We ran DFT (PBEsol) on Ti2CGe MAX phase (under 3 GPa) and found that its length of lattice vector a is 3.035 Å, its unit cell dimension c is 12.81 Å, its ρ is 5.860 g/cm³, its average nearest-neighbor distance is 2.247 Å, its distance from germanium to the closest atom in its first coordination shell is 2.699 Å and its maximum first-shell bond length around germanium is 3.035 Å. In the lab, Ti2CGe (H-phase, P63/mmc) at ambient pressure shows a = 3.079, c = 12.93 Å (X-ray diffraction). In the lab, Ti2CGe (P63/mmc) at ambient pressure shows a density of 5.68 g/cm³ (theoretical density from lattice parameters). When wurtzite BP (P63mc) (+1.6% biaxial strain in the (11-20) plane) is calculated with DFT (PBEsol), the length of lattice vector a is 3.215 Å, the unit cell dimension c is 5.359 Å, the ρ is 2.920 g/cm³, the average nearest-neighbor distance is 1.963 Å, the distance from boron to the closest atom in its first coordination shell is 1.963 Å and the maximum first-shell bond length around boron is 2.002 Å. In the lab, unstrained BP (sphalerite, F-43m) shows a density of 2.9 g/cm³ (low-temperature form). We ran r2SCAN meta-GGA on AgCu2Sn (P-6m2, hexagonal) and found that its length of lattice vector a is 4.116 Å, its unit cell dimension c is 4.836 Å, its ρ is 8.276 g/cm³ and its average nearest-neighbor distance is 2.540 Å. When alpha-cesium chloride is calculated with DFT (PBEsol), the length of lattice vector a is 4.063 Å, the ρ is 4.168 g/cm³, the average nearest-neighbor distance is 3.519 Å and the mean separation ⟨d⟩ between chlorine and its 8 closest neighbors is 3.519 Å. As measured, it has a = 4.123 Å (CsCl type, 298 K) and a density of 3.99 g/cm³ (CsCl structure, 295 K). When zincblende zinc oxide (ε_[111] = -4.5%, uniaxial) is calculated with DFT (PBEsol), the length of lattice vector a is 4.526 Å, the ρ is 5.842 g/cm³, the average nearest-neighbor distance is 1.961 Å, the distance from oxygen to the closest atom in its first coordination shell is 1.961 Å, the maximum first-shell bond length around oxygen is 1.962 Å and the average lateral strain is 1.391 %. Experimentally, unstrained ZnO (zinc-blende, F-43m) has a = 4.47 Å. Experimentally, unstrained ZnO (zincite, P63mc) has a density of 5.6 g/cm³ (synthetic). When rocksalt lead telluride is calculated with DFT (PBEsol), the length of lattice vector a is 6.428 Å, the ρ is 8.373 g/cm³ and the average nearest-neighbor distance is 3.214 Å. In the lab, PbTe (Fm-3m) shows a = 6.45 Å (286 K) and a density of 8.16 g/cm³ (altaite, 293 K). We ran r2SCAN meta-GGA on GaBAs2 (P-4m2, tetragonal) and found that its length of lattice vector a is 3.661 Å, its unit cell dimension c is 5.362 Å, its ρ is 5.322 g/cm³, its average nearest-neighbor distance is 2.217 Å, its distance from gallium to the closest atom in its first coordination shell is 2.388 Å and its maximum first-shell bond length around gallium is 2.388 Å. We ran DFT (PBEsol) on kotulskite (palladium monotelluride) (P63/mmc, hexagonal) and found that its length of lattice vector a is 4.158 Å, its unit cell dimension c is 5.612 Å, its ρ is 9.248 g/cm³, its average nearest-neighbor distance is 2.781 Å, its distance from tellurium to the closest atom in its first coordination shell is 2.781 Å and its maximum first-shell bond length around tellurium is 2.781 Å. Measurements on it find a = 4.152, c = 5.67 Å (NiAs type) and a density of 9.18 g/cm³ (kotulskite, nickeline type). When C (carbon) (R-3m, rhombohedral) is calculated with rev-vdW-DF2, the length of lattice vector a is 2.465 Å, the unit cell dimension c is 20.43 Å, the ρ is 2.226 g/cm³, the average nearest-neighbor distance is 1.423 Å, the distance from carbon to the closest atom in its first coordination shell is 1.423 Å and the maximum first-shell bond length around carbon is 1.423 Å. Experiment gives C (lonsdaleite, P63/mmc) a density of 3.51 g/cm³. When alpha-germanium telluride (under 1 GPa) is calculated with r2SCAN meta-GGA, the length of lattice vector a is 4.167 Å, the unit cell dimension c is 10.79 Å, the ρ is 6.146 g/cm³, the average nearest-neighbor distance is 2.810 Å, the distance from germanium to the closest atom in its first coordination shell is 2.810 Å and the maximum first-shell bond length around germanium is 3.223 Å. Experimentally, GeTe (R3m) at ambient pressure has a = 4.173, c = 10.691 Å (300 K, diffraction) and a density of 6.19 g/cm³ (298 K). When MgZnSSe (P3m1, trigonal) (under 3 GPa) is calculated with DFT (PBEsol), the length of lattice vector a is 3.907 Å, the unit cell dimension c is 6.495 Å, the ρ is 3.881 g/cm³, the average nearest-neighbor distance is 2.382 Å, the distance from selenium to the closest atom in its first coordination shell is 2.407 Å and the maximum first-shell bond length around selenium is 2.469 Å. We ran DFT (PBEsol) on rocksalt niobium carbide (Fm-3m, cubic) (+1.6% equibiaxial strain in (111)) and found that its length of lattice vector a is 4.480 Å, its ρ is 7.752 g/cm³, its average nearest-neighbor distance is 2.240 Å, its distance from niobium to the closest atom in its first coordination shell is 2.240 Å, its maximum first-shell bond length around niobium is 2.240 Å and its lattice strain perpendicular to the (111) planes is -1.163 %. In experiments on unstrained NbC (Fm-3m), the density is 7.83 g/cm³. In experiments on unstrained NbC (face centered cubic, Fm-3m), a = 4.47 Å. We ran DFT (PBEsol) on NbRu3Al2 (P-3m1) and found that its length of lattice vector a is 4.303 Å, its unit cell dimension c is 5.229 Å, its ρ is 8.912 g/cm³ and its average nearest-neighbor distance is 2.595 Å. When NaPb3 (Pm-3m) is calculated with DFT (PBEsol), the length of lattice vector a is 4.849 Å, the ρ is 9.388 g/cm³ and the average nearest-neighbor distance is 3.429 Å. In experiments on it, a = 4.884 Å (AuCu3 I type (L1_2)). We ran DFT (PBEsol) on L10 titanium aluminide (-1.5% equibiaxial strain in (001)) and found that its length of lattice vector a is 2.756 Å, its unit cell dimension c is 4.099 Å, its ρ is 3.993 g/cm³, its average nearest-neighbor distance is 2.756 Å, its distance from titanium to the closest atom in its first coordination shell is 2.756 Å and its maximum first-shell bond length around titanium is 2.828 Å. Measurements on TiAl (tetragonal P4/mmm) find a = 2.826, c = 4.074 Å (phase in multiphase Dy-doped Ti-Al alloy, XRD Rietveld refinement). Measurements on unstrained TiAl (γ, L1_0, P4/mmm) find a density of 3.837 g/cm³. When RuO2 (ruthenium dioxide) (P42/mnm, tetragonal) (ε_[110] = -0.5%, uniaxial) is calculated with DFT (PBEsol), the length of lattice vector a is 4.454 Å, the unit cell dimension c is 3.098 Å, the ρ is 7.190 g/cm³, the average nearest-neighbor distance is 1.930 Å, the distance from oxygen to the closest atom in its first coordination shell is 1.926 Å and the maximum first-shell bond length around oxygen is 1.974 Å. Experimentally, unstrained RuO2 (P42/mnm) has a = 4.492, c = 3.107 Å (diffraction). Experimentally, unstrained RuO2 (tetragonal, P42/mnm) has a density of 6.97 g/cm³ (relative density). When hcp magnesium (P63/mmc, hexagonal) (+1% equibiaxial strain in (0001)) is calculated with DFT (PBEsol), the length of lattice vector a is 3.214 Å, the unit cell dimension c is 5.117 Å, the ρ is 1.764 g/cm³, the average nearest-neighbor distance is 3.160 Å, the distance from magnesium to the closest atom in its first coordination shell is 3.160 Å and the maximum first-shell bond length around magnesium is 3.214 Å. In the lab, unstrained Mg (P63/mmc) shows a density of 1.738 g/cm³ (near STP). In the lab, unstrained Mg (hex, P63/mmc) shows a = 3.21 Å. We ran DFT (PBEsol) on NaCl-type lanthanum phosphide (under 2 GPa) and found that its length of lattice vector a is 5.930 Å, its ρ is 5.411 g/cm³, its average nearest-neighbor distance is 2.965 Å, its distance from lanthanum to the closest atom in its first coordination shell is 2.965 Å, its maximum first-shell bond length around lanthanum is 2.965 Å and its volumetric strain is -2.411 %. As measured, LaP (B1, Fm-3m) at ambient pressure has a = 6.035 Å. As measured, LaP (Fm-3m) at ambient pressure has a density of 5.22 g/cm³. We ran DFT (PBEsol) on YP (yttrium phosphide) (Fm-3m, cubic) and found that its length of lattice vector a is 5.603 Å, its ρ is 4.528 g/cm³, its average nearest-neighbor distance is 2.801 Å and its mean separation ⟨d⟩ between phosphorus and its 6 closest neighbors is 2.801 Å. In the lab, it shows a = 5.661 Å (NaCl type) and a density of 4.32 g/cm³ (X-ray). When half-Heusler ScPdSb is calculated with DFT (PBEsol), the length of lattice vector a is 6.294 Å, the ρ is 7.276 g/cm³, the average nearest-neighbor distance is 2.725 Å, the distance from scandium to the closest atom in its first coordination shell is 2.725 Å and the maximum first-shell bond length around scandium is 2.725 Å. We ran DFT (PBEsol) on Pt2Si (I4/mmm) (+1% biaxial strain in the (001) plane) and found that its length of lattice vector a is 3.969 Å, its unit cell dimension c is 5.871 Å, its ρ is 15.02 g/cm³, its average nearest-neighbor distance is 2.468 Å, its distance from silicon to the closest atom in its first coordination shell is 2.468 Å and its maximum first-shell bond length around silicon is 2.468 Å. Experimentally, unstrained Pt2Si (I4/mmm) has a density of 16.268 g/cm³ (X-ray). Experimentally, unstrained Pt2Si (ZrH2 type, I4/mmm) has a = 3.93, c = 5.92 Å. When TiRe (Pm-3m) is calculated with DFT (PBEsol), the length of lattice vector a is 3.082 Å, the ρ is 13.27 g/cm³, the average nearest-neighbor distance is 2.669 Å and the mean separation ⟨d⟩ between rhenium and its 8 closest neighbors is 2.669 Å. Experimentally, TiRe (Pm-3m) has a = 3.118 Å (diffraction). We ran DFT (PBEsol) on RbYS2 (R-3m, rhombohedral) (-2% equibiaxial strain in (0001)) and found that its length of lattice vector a is 3.937 Å, its unit cell dimension c is 22.94 Å, its ρ is 3.859 g/cm³, its average nearest-neighbor distance is 2.854 Å, its distance from sulfur to the closest atom in its first coordination shell is 2.722 Å and its maximum first-shell bond length around sulfur is 2.722 Å. In experiments on unstrained RbYS2 (R-3m), a = 4.044, c = 22.827 Å (302 K, diffraction). When Ruddlesden-Popper Ba2SnO4 (I4/mmm) is calculated with DFT (PBEsol), the length of lattice vector a is 4.153 Å, the unit cell dimension c is 13.16 Å, the ρ is 6.691 g/cm³, the average nearest-neighbor distance is 2.220 Å, the distance from tin to the closest atom in its first coordination shell is 2.072 Å and the maximum first-shell bond length around tin is 2.077 Å. In experiments on Ba2SnO4 (I4/mmm), a = 4.141, c = 13.283 Å (powder). In experiments on Ba2SnO4 (I4/mmm), the density is 6.4 g/cm³ (nanostructure, experimental, nanocrystalline powder, hydrostatic in toluene).